Calculated properties

compound & symmetry & experiment & method & computed E$_{gap}$ [eV] \\
\hline
ordered W$_{0.5}$Mo$_{0.5}$S$_{2}$ & P$\bar{6}$m2 & W0.5Mo0.5S2 (alloy, P63/mmc): band gap = 1.4 eV (photoluminescence at ambient conditions) & HSE06+D3 & 1.71 \\